First-principles data

## NbF4 (niobium tetrafluoride) (No. 139)
HSE06 results
electronic density of states near the Fermi level (within about 0.2 eV): 0.261 states/eV per atom

## zinc-blende boron phosphide, +4.5% shear, axes [001] and [110]
GFN1-xTB (tight binding) results
E_strain: 12.01 meV/atom
shear stress σs: 7.142 GPa

## Heusler MnCo2Ge, biaxially strained by -4.5% in the (001) plane
r2SCAN results
electronic density of states near the Fermi level (within about 0.2 eV): 0.313 states/eV per atom
average electron speed at the Fermi level: 5.300 10⁵ m/s
spin polarization near EF: 80.71 %
largest on-site spin moment: 3.182 μ_B
E_strain: 43.99 meV/atom
average of the two in-plane principal stresses (tension taken as positive): -13.62 GPa
observed: unstrained MnCo2Ge (Fm-3m): ordered moment 3.25 μB (for Mn, XMCD)

## ordered Ba1.5Sr0.5CdSb2 (No. 8)
PBEsol results
remark: doubtful
static εr: 18.9

## Cs2GeP2 (Ibam), -3.6% biaxial strain in the (100) plane
LDA results
E_strain: 16.59 meV/atom
average of the two in-plane principal stresses (tension taken as positive): -2.348 GPa

## PbTi2O5 (Pmmn)
AM05+U results
harmonic average of the effective mass of holes over crystal directions: 1.581 mₑ

## Nb1 O5 V1 (No. 31)
rev-vdW-DF2 results
calculated energy band gap: 1.75 eV

## Cu2 Hg1 S4 Sn1 (No. 121), biaxially strained by +0.75% in the (001) plane
r2SCAN results
E_strain: 0.521 meV/atom
average of the two in-plane principal stresses (tension taken as positive): 0.525 GPa